Simulation summary

- XA-type Mn$_2$FeAl, in the Mn$_2$FeGa lattice: LDA (remark: doubtful) theoretical energy gap 0.0 eV
- Ga$_3$AlAsSb$_2$P (No. 6): HSE theoretical energy gap 0.9 eV
- Pb$_4$SnTe$_5$ (No. 166), (0001) plane strained biaxially by -2%: HSEsol theoretical energy gap 0.5 eV [observed: Pb0.8Sn0.2Te (alloy, Fm-3m): band gap 0.21 eV (300 K, p-type, electrolyte contact, near-surface region, capacitance-voltage extrapolation)]
- Rb$_3$ClBr$_2$ (No. 164), in the Cs$_3$ClBr$_2$ lattice: DD-r2SCANH theoretical energy gap 7.5 eV
- Ba$_2$HfPdO$_6$ (No. 225): BEEF-vdW theoretical energy gap 1.0 eV
- RbH (rubidium hydride) (No. 194): AM05 theoretical energy gap 2.7 eV [observed: RbH (Fm-3m): optical gap 4.91 eV (at an unstated temperature, by optical transmission)]
- W4Ni3 (P6/mmm), on the lattice of Ta4Ni3: vdW-DF3-opt1 theoretical energy gap 0.0 eV
- Ti$_5$S$_2$Se$_6$Te$_2$ (No. 156), (0001) plane strained biaxially by +2%: HSE theoretical energy gap 0.0 eV